Within r²SCAN+rVV10, La3MgBi5 (space group P63/mcm) is found to have a mean phonon frequency (La) of 91 cm-1, a mean phonon frequency (Mg) of 173 cm-1 and a mean phonon frequency (Bi) of 69 cm-1.
Within r2SCAN, InHf3F15 (space group R-3c) is found to have a mean phonon frequency (In) of 192 cm-1, a mean phonon frequency (Hf) of 179 cm-1 and a mean phonon frequency (F) of 322 cm-1.
Within r²SCAN+rVV10, CaYAsSe (space group R3m) is found to have a mean phonon frequency (Ca) of 181 cm-1, a mean phonon frequency (Y) of 143 cm-1, a mean phonon frequency (As) of 159 cm-1 and a mean phonon frequency (Se) of 132 cm-1.
Within r²SCAN+rVV10, Sr2SiSe2S2 (space group P21/m) is found to have a mean phonon frequency (Sr) of 103 cm-1, a mean phonon frequency (Si) of 389 cm-1, a mean phonon frequency (Se) of 122 cm-1 and a mean phonon frequency (S) of 246 cm-1.
KH (space group Fm-3m) was studied in r2SCAN, where its mean phonon frequency (K) equals 102 cm-1 and its mean phonon frequency (H) equals 602 cm-1.
Within r2SCAN, marcasite-type RuSb2 is found to have a mean phonon frequency of 163 cm-1, a Debye temperature of the mean phonon frequency of 313 K, a widest phonon gap of 0 cm-1, a zero point energy of 30.3 meV/atom and an isochoric specific heat at 298 K of 0.205 J/(g K). When it is measured, the Debye temperature is 359 K (single crystal, calorimetric, specific heat).
Y3TaO7 (space group P-1) was studied in r2SCAN, where its mean phonon frequency (Y) equals 186 cm-1, its mean phonon frequency (Ta) equals 177 cm-1 and its mean phonon frequency (O) equals 423 cm-1.
Within r2SCAN, Al6C3N2 (space group R-3m) is found to have a mean phonon frequency of 487 cm-1, a Debye temperature of the mean phonon frequency of 934 K, a widest phonon gap of 0 cm-1, a zero point energy of 90.5 meV/atom and an isochoric specific heat at 298 K of 0.783 J/(g K).
Within r2SCAN, Sr2Cu2HfS5 (space group C2/m) is found to have a mean phonon frequency (Sr) of 107 cm-1, a mean phonon frequency (Cu) of 122 cm-1, a mean phonon frequency (Hf) of 100 cm-1 and a mean phonon frequency (S) of 243 cm-1.
Within r2SCAN, Sr2ZnAsN (space group P2_1/m) is found to have a mean phonon frequency (Sr) of 123 cm-1, a mean phonon frequency (Zn) of 168 cm-1, a mean phonon frequency (As) of 138 cm-1 and a mean phonon frequency (N) of 381 cm-1.
Within r2SCAN, La2PtO4 (space group Cmce) is found to have a mean phonon frequency (La) of 144 cm-1, a mean phonon frequency (Pt) of 130 cm-1 and a mean phonon frequency (O) of 380 cm-1.
Within r2SCAN, AgAsTeO6 (space group P-31c) is found to have a mean phonon frequency (Ag) of 77 cm-1, a mean phonon frequency (As) of 303 cm-1, a mean phonon frequency (Te) of 249 cm-1 and a mean phonon frequency (O) of 482 cm-1.
Within r2SCAN, Mn3AlB4 (space group Pmmm) is found to have a mean phonon frequency (Mn) of 238 cm-1, a mean phonon frequency (Al) of 299 cm-1 and a mean phonon frequency (B) of 612 cm-1.
Sc2S3 (space group Fddd) was studied in r2SCAN, where its mean phonon frequency (Sc) equals 210 cm-1 and its mean phonon frequency (S) equals 242 cm-1.
Within r²SCAN+U, FeGaTeO6 (space group P-31c) is found to have a mean phonon frequency (Fe) of 219 cm-1, a mean phonon frequency (Ga) of 239 cm-1, a mean phonon frequency (Te) of 261 cm-1 and a mean phonon frequency (O) of 480 cm-1.
Within r2SCAN, Na4Mg(SCN)6 (space group P-31c) is found to have a mean phonon frequency (Na) of 129 cm-1, a mean phonon frequency (Mg) of 300 cm-1, a mean phonon frequency (C) of 757 cm-1, a mean phonon frequency (N) of 562 cm-1 and a mean phonon frequency (S) of 220 cm-1.
Ga5As3Se3 (space group Pmm2) was studied in r²SCAN+rVV10, where its mean phonon frequency (Ga) equals 177 cm-1, its mean phonon frequency (As) equals 191 cm-1 and its mean phonon frequency (Se) equals 147 cm-1.
Within r²SCAN+rVV10, K5Te3 (space group I4/m) is found to have a mean phonon frequency (K) of 104 cm-1 and a mean phonon frequency (Te) of 71 cm-1.
β-NaGaO2 was studied in r2SCAN, where its mean phonon frequency (Na) equals 209 cm-1, its mean phonon frequency (Ga) equals 253 cm-1 and its mean phonon frequency (O) equals 450 cm-1.
CoPtF6 (space group R-3) was studied in r²SCAN+U, where its mean phonon frequency (Co) equals 218 cm-1, its mean phonon frequency (Pt) equals 197 cm-1 and its mean phonon frequency (F) equals 337 cm-1.
CuS2 (space group Pnnm) was studied in r2SCAN, where its mean phonon frequency (Cu) equals 117 cm-1 and its mean phonon frequency (S) equals 252 cm-1.
ZrVF6 (space group Fm-3m) was studied in r²SCAN+U, where its mean phonon frequency (Zr) equals 253 cm-1, its mean phonon frequency (V) equals 273 cm-1 and its mean phonon frequency (F) equals 277 cm-1.
Within r2SCAN, RhSn2 (space group Cmce) is found to have a mean phonon frequency (Rh) of 139 cm-1 and a mean phonon frequency (Sn) of 124 cm-1.
Within r2SCAN, Mg6Ge2Si (space group Immm) is found to have a mean phonon frequency (Mg) of 219 cm-1, a mean phonon frequency (Ge) of 151 cm-1 and a mean phonon frequency (Si) of 253 cm-1.
CH2HgN5 (space group P2_1/c) was studied in r²SCAN+rVV10, where its mean phonon frequency (Hg) equals 80 cm-1, its mean phonon frequency (C) equals 971 cm-1, its mean phonon frequency (N) equals 695 cm-1 and its mean phonon frequency (H) equals 1720 cm-1.
NiAu2(NH3)2(CN)4 (space group C2/c) was studied in r²SCAN+rVV10, where its mean phonon frequency (Ni) equals 207 cm-1, its mean phonon frequency (Au) equals 84 cm-1, its mean phonon frequency (C) equals 699 cm-1, its mean phonon frequency (N) equals 570 cm-1 and its mean phonon frequency (H) equals 1706 cm-1.
HoTaO4 (space group P2/c) was studied in r2SCAN, where its mean phonon frequency (Ho) equals 138 cm-1, its mean phonon frequency (Ta) equals 188 cm-1 and its mean phonon frequency (O) equals 464 cm-1.
Within r²SCAN+rVV10, KSbCl6 (space group C2/c) is found to have a mean phonon frequency (K) of 103 cm-1, a mean phonon frequency (Sb) of 174 cm-1 and a mean phonon frequency (Cl) of 174 cm-1.
Within r2SCAN, TbAl3(BO3)4 (space group R32) is found to have a mean phonon frequency (Tb) of 127 cm-1, a mean phonon frequency (Al) of 420 cm-1, a mean phonon frequency (B) of 918 cm-1 and a mean phonon frequency (O) of 553 cm-1.
Within r2SCAN, CsAg(NO3)2 (space group C2/m) is found to have a mean phonon frequency (Cs) of 54 cm-1, a mean phonon frequency (Ag) of 72 cm-1, a mean phonon frequency (N) of 926 cm-1 and a mean phonon frequency (O) of 459 cm-1.
Within r2SCAN, Ag2F5 (space group P-1) is found to have a mean phonon frequency (Ag) of 170 cm-1 and a mean phonon frequency (F) of 273 cm-1.
Within r2SCAN, ZrMn6Ge6 (space group P6/mmm) is found to have a mean phonon frequency of 200 cm-1, a Debye temperature of the mean phonon frequency of 383 K, a widest phonon gap of 0 cm-1, a zero point energy of 37.1 meV/atom and an isochoric specific heat at 298 K of 0.348 J/(g K).